DFT results

With DFT-LDA, we obtain for Sr₂SeI₂ (space group #164) a hole effective mass mh* harmonically averaged over directions of 0.551 mₑ, an arithmetic mean of the Voigt and Reuss shear moduli of 10.57 GPa, an E_Hill of 27.20 GPa, a C11 of 43.19 GPa and a C12 of 14.11 GPa.

With r2SCAN+D3(BJ)-ATM, we obtain for MgZn₄HgO₆ (space group #5) a hole effective mass mh* harmonically averaged over directions of 1.034 mₑ.

With DFT (PBEsol), we obtain for CdAlGaSe₃Te (space group #1) a hole effective mass mh* harmonically averaged over directions of 0.318 mₑ, an arithmetic mean of the Voigt and Reuss shear moduli of 18.92 GPa, an E_Hill of 47.99 GPa, a highest Gamma-point phonon wavenumber of the calculated cell of 356.1 cm^-1, an E_mix (ref. CdGa₂Se₃Te and CdAl₂Se₃Te, both P1) of 2.807 meV atom⁻¹ and a Poisson's ratio from the Hill-averaged bulk and shear moduli of 0.268.

With r2SCAN+rVV10, we obtain for LiNaAg₂I₄ (space group #121) a hole effective mass mh* harmonically averaged over directions of 0.725 mₑ and an E_mix (ref. LiAg₃I₄ and LiNa₃I₄, both I4̄2m) of 5.237 meV atom⁻¹.

With DFT (PBEsol), we obtain for Mg₅ZnTe₂SSe₃ (space group #1) a hole effective mass mh* harmonically averaged over directions of 0.509 mₑ, an arithmetic mean of the Voigt and Reuss shear moduli of 14.79 GPa, an E_Hill of 40.01 GPa, a highest Gamma-point phonon wavenumber of the calculated cell of 326.2 cm^-1, an E_mix (ref. Mg₅ZnS₃Se₃ and Mg₅ZnTe₃Se₃, both R3) of -1.089 meV atom⁻¹ and a Poisson's ratio from the Hill-averaged bulk and shear moduli of 0.352.

With r2SCAN meta-GGA, we obtain for In₂Al₄P₅As (space group #156) a hole effective mass mh* harmonically averaged over directions of 0.333 mₑ.

Calculations on ScBi₃As₄O₁₆ (space group #3) with DFT (PBEsol) yield a hole effective mass mh* harmonically averaged over directions of 0.894 mₑ, an arithmetic mean of the Voigt and Reuss shear moduli of 46.59 GPa, an E_Hill of 124.6 GPa, a highest Gamma-point phonon wavenumber of the calculated cell of 800.2 cm^-1, an E_mix (ref. BiAsO₄ and ScAsO₄, both Pbcn) of 14.59 meV atom⁻¹ and a Poisson's ratio from the Hill-averaged bulk and shear moduli of 0.337.

Calculations on Cs₃SeO₄H (space group #215) with mBEEF yield a hole effective mass mh* harmonically averaged over directions of 0.753 mₑ.

With r2SCAN meta-GGA, we obtain for Ga₂B₃P₅ (space group #44) a hole effective mass mh* harmonically averaged over directions of 0.350 mₑ, an arithmetic mean of the Voigt and Reuss shear moduli of 104.7 GPa, an E_Hill of 245.6 GPa, a Poisson's ratio from the Hill-averaged bulk and shear moduli of 0.173 and an empirical-model Hv of 15.81 GPa.

With DFT (PBEsol), we obtain for MgCd₃S₂TeSe (space group #8) a hole effective mass mh* harmonically averaged over directions of 0.306 mₑ, an arithmetic mean of the Voigt and Reuss shear moduli of 15.50 GPa, an E_Hill of 42.26 GPa, a highest Gamma-point phonon wavenumber of the calculated cell of 319.9 cm^-1, an E_mix (ref. MgCd₃S₂Se₂ and MgCd₃S₂Te₂, both Fmm2) of 1.327 meV atom⁻¹ and a Poisson's ratio from the Hill-averaged bulk and shear moduli of 0.363.

With AK13, we obtain for Na₂CdZrO₄ (space group #82) a hole effective mass mh* harmonically averaged over directions of 2.638 mₑ.

Calculations on ScZnAlO₄ (space group #160) with mBJ yield a hole effective mass mh* harmonically averaged over directions of 2.056 mₑ.

Calculations on Zn₂SnSiN₄ (space group #82) with r2SCAN meta-GGA yield a hole effective mass mh* harmonically averaged over directions of 1.157 mₑ.

With DFT (PBEsol), we obtain for RbZnSb (space group #187) a hole effective mass mh* harmonically averaged over directions of 0.114 mₑ, an arithmetic mean of the Voigt and Reuss shear moduli of 18.06 GPa, an E_Hill of 44.39 GPa, a C11 of 80.18 GPa and a C12 of 25.88 GPa.

Calculations on GaAl₂P₂N (space group #44) with DFT (PBEsol) yield a hole effective mass mh* harmonically averaged over directions of 0.315 mₑ, an arithmetic mean of the Voigt and Reuss shear moduli of 55.44 GPa, an E_Hill of 141.9 GPa, a Poisson's ratio from the Hill-averaged bulk and shear moduli of 0.280 and an empirical-model Hv of 8.371 GPa.

Calculations on MgZnSnO₄ (space group #74) with r2SCAN+D3(BJ) (remark: doubtful) yield a hole effective mass mh* harmonically averaged over directions of 1.679 mₑ.

Calculations on Y₂Br₄ICl (space group #8) with rVV10 yield a hole effective mass mh* harmonically averaged over directions of 1.294 mₑ, an arithmetic mean of the Voigt and Reuss shear moduli of 6.54 GPa, an E_Hill of 16.99 GPa and a Poisson's ratio from the Hill-averaged bulk and shear moduli of 0.299.

Calculations on MgAl₂Te₄ (space group #82) with r2SCAN meta-GGA yield a hole effective mass mh* harmonically averaged over directions of 0.437 mₑ.

With AM05, we obtain for Pb2Cd3STe4 (space group R3m) a hole effective mass mh* harmonically averaged over directions of 1.908 mₑ.

With TASK, we obtain for Ba₃Lu₄O₉ (space group #155) a hole effective mass mh* harmonically averaged over directions of 1.104 mₑ.

With r2SCAN meta-GGA, we obtain for KCdCl₂Br (space group #123) (remark: doubtful) a hole effective mass mh* harmonically averaged over directions of 0.562 mₑ.

With DFT (PBEsol), we obtain for AlGaS3 (space group Cc) a hole effective mass mh* harmonically averaged over directions of 1.347 mₑ, an arithmetic mean of the Voigt and Reuss shear moduli of 24.47 GPa, an E_Hill of 59.27 GPa, a highest Gamma-point phonon wavenumber of the calculated cell of 489.3 cm^-1, an E_mix (ref. Ga₂S₃ and Al₂S₃, both Cc) of 2.659 meV atom⁻¹ and a Poisson's ratio from the Hill-averaged bulk and shear moduli of 0.211.

Calculations on BaSrHf₃O₈ (space group #8) with HLE17 (remark: doubtful) yield a hole effective mass mh* harmonically averaged over directions of 4.333 mₑ.

As measured, Cu2FeSiS4 (Pmn21) has an ordered moment of 2.9 μB (for Fe, 2 K, neutron powder diffraction). With HSE06 hybrid DFT, we obtain for Cu₂FeSiS₄ (space group #121) (remark: not the ground state) a hole effective mass mh* harmonically averaged over directions of 0.565 mₑ and a largest atomic spin magnetic moment of 3.542 Bohr magnetons.

Calculations on BaGa₂O₄ (space group #227) with DFT (PBEsol) yield a hole effective mass mh* harmonically averaged over directions of 1.834 mₑ, an arithmetic mean of the Voigt and Reuss shear moduli of 19.80 GPa, an E_Hill of 56.64 GPa, a C11 of 141.4 GPa, a C12 of 131.6 GPa and a C44 of 45.09 GPa.

Calculations on Al₅P₂AsSb₂ (space group #119) with DFT-LDA (remark: doubtful) yield a hole effective mass mh* harmonically averaged over directions of 0.265 mₑ.

Calculations on Rb₂P₃N₃ (space group #69) with BEEF-vdW (remark: doubtful) yield a hole effective mass mh* harmonically averaged over directions of 0.944 mₑ.

Calculations on Cs3Rb5S4 (space group Pm) with HLE16 (remark: doubtful) yield a hole effective mass mh* harmonically averaged over directions of 3.474 mₑ.

Calculations on Li2SnPbBr6 (space group Pm) with r2SCAN+rVV10 yield a hole effective mass mh* harmonically averaged over directions of 2.047 mₑ and an E_mix (ref. LiSnBr₃ and LiPbBr₃, both P21/m) of 0.262 meV atom⁻¹.

With HSE06+D3(BJ), we obtain for YInSb₂S₈ (space group #12) a hole effective mass mh* harmonically averaged over directions of 0.612 mₑ and an E_mix (ref. InSbS₄ and YSbS₄, both P2/m) of 10.83 meV atom⁻¹.

Calculations on CsNCO (space group #160) with r2SCAN meta-GGA (remark: doubtful) yield a hole effective mass mh* harmonically averaged over directions of 3.052 mₑ.

With DFT (PBEsol), we obtain for B₂Se₂ClF (space group #38) a hole effective mass mh* harmonically averaged over directions of 0.776 mₑ.